DFT results

Al3GaAs3Sb in Cm was studied in r²SCAN+rVV10, where its calculated smallest direct gap equals 1.358 eV.
tetragonal tungsten(VI) oxide in P4/ncc (-3% strain applied along the [110] axis) was studied in DSH, where its calculated smallest direct gap equals 3.186 eV. When unstrained WO3 (P21/c) is measured, the smallest direct gap is 3.5 eV (direct optical gap, photoelectrochemical).
GeSe2 (germanium diselenide) in I-42d was studied in MN15, where its calculated smallest direct gap equals 4.131 eV. Experimentally, GeSe2 (P21/c) has a band gap of 2.5 eV (crystalline).
Within LDA, Cs2Na2OIBr in I4mm is found to have a calculated smallest direct gap of 1.403 eV.
Within HISS, HfSe2 (hafnium diselenide) in R-3m is found to have a calculated smallest direct gap of 2.642 eV. Experiment gives HfSe2 (1T, P-3m1) a smallest direct gap of 2.02 eV (reflectivity).
W3Se2Te4 in P-6m2 (-0.8% strain applied along the [0001] axis) was studied in HSE06, where its calculated smallest direct gap equals 0.621 eV.
Within GW (G0W0 from r²SCAN), Cu3KSe2 in P-3m1 is found to have a calculated smallest direct gap of 1.879 eV.
Within HSE06, Pb2SeTe in P-3m1 is found to have a calculated smallest direct gap of 1.405 eV. As measured, PbSe0.5Te0.5 (alloy, Fm-3m) has a band gap of 0.3 eV (300 K, optical gap).
Within LDA, CsGeSbCl6 in P312 is found to have a calculated smallest direct gap of 2.941 eV.
Zn2PCl2 in C2/m (using the Hg2PCl2 cell parameters) was studied in LDA, where its calculated smallest direct gap equals 2.156 eV.
Within r2SCAN, AgCuB2S2Se2 in C2 (biaxially strained by +1.6% in the (010) plane) is found to have a calculated smallest direct gap of 2.053 eV.
Sr2Sb2O2S3 in C2/m (biaxially strained by -1.2% in the (001) plane) was studied in HSE06, where its calculated smallest direct gap equals 1.805 eV. Experiment gives unstrained Sr2Sb2O2S3 (P21/c) a band gap of 2.44 eV (powder, diffuse reflectance).
AlBP2 in P-4m2 (pressurized to 12 GPa) was studied in HSE06, where its calculated smallest direct gap equals 1.349 eV.
MgGa2SiN4 in I-42m (+3% biaxial strain in the (001) plane, other dimensions held) was studied in r²SCAN+D4, where its calculated smallest direct gap equals 2.975 eV.
Ca5AsP7 in Cm was studied in HSE06, where its calculated smallest direct gap equals 1.865 eV.
Within LDA, Ti2Sr2Ba2Te7Se in P1 is found to have a calculated smallest direct gap of 0.967 eV.